First-principles data

* MnNi2O6 [P-31m]: MGGAC maximum spin magnetic moment on a single atom 2.840 μB
* MnTe (manganese(II) telluride) [Cmc21], uniaxial strain ∥ [100]: +2.4%, transverse dimensions constant: PBEsol+SOC maximum spin magnetic moment on a single atom 4.061 μB, maximum magnitude of the site-projected orbital moment 0.035 μB; vs expt.: unstrained MnTe (NiAs type, P63/mmc): ordered moment = 5 μB (for Mn)
* MgV2I6 [C2/m]: r2SCAN+D3(BJ) maximum spin magnetic moment on a single atom 2.804 μB
* KCoO2 [P4/nmm], -2% (001) biaxial strain: LDA (remark: not the ground state) maximum spin magnetic moment on a single atom 2.836 μB
* Cs2KCuF6 [Fm-3m], (111) biaxial strain, ε_∥ = -2.4%, ε_⊥ = 0: WC maximum spin magnetic moment on a single atom 1.048 μB, E(ε) − E(0) 7.025 meV per atom, average in-plane stress (σ_xx + σ_yy)/2 (tensile > 0) -2.895 GPa
* Cs2KMoBrF5 [I4mm], +3% biaxial strain in the (001) plane: PBEsol maximum spin magnetic moment on a single atom 1.867 μB, E(ε) − E(0) 5.310 meV per atom, average in-plane stress (σ_xx + σ_yy)/2 (tensile > 0) 1.166 GPa
* Hg2CuTi-type Ti2CoSi, in the Ti2CoGa lattice: TASK maximum spin magnetic moment on a single atom 1.668 μB
* Sr2K2NiO2Se2 [I4/mmm]: PBEsol (remark: doubtful) maximum spin magnetic moment on a single atom 0.972 μB
* AgMn2InTe4 [I-42m], +1.5% (001) biaxial strain: LDA maximum spin magnetic moment on a single atom 4.605 μB
* GeCu2O4 [Fddd], (110) biaxial strain, ε_∥ = +2%, ε_⊥ = 0: r2SCAN+D3(BJ)-ATM maximum spin magnetic moment on a single atom 0.680 μB; vs expt.: GeCu2O4 (I41/amd): ordered moment = 0.89 μB (for Cu, roughly, at 2 K, by neutron diffraction, on a powder)
* BaMn2Bi2 [I4/mmm]: PBEsol maximum spin magnetic moment on a single atom 3.825 μB, DOS within ~0.2 eV of E_F 0.130 states/eV per atom; vs expt.: ordered moment = 3.83 μB (ThCr2Si2-type, single crystal, for Mn, 4 K, single-crystal neutron diffraction)
* MnPtO4 [P-1]: TASK maximum spin magnetic moment on a single atom 3.188 μB
* Cd2MnI5Cl [Cm]: LDA maximum spin magnetic moment on a single atom 4.500 μB
* Gd3CuO6 [P-1]: TM maximum spin magnetic moment on a single atom 6.743 μB
* VMoSSe3 [P3m1], on the lattice of TaMoSSe3: HSE06+D3(BJ) maximum spin magnetic moment on a single atom 1.193 μB
* Mn2CoAl [F-43m], under uniaxial strain of +0.5% in the [001] direction: mBJ maximum spin magnetic moment on a single atom 3.319 μB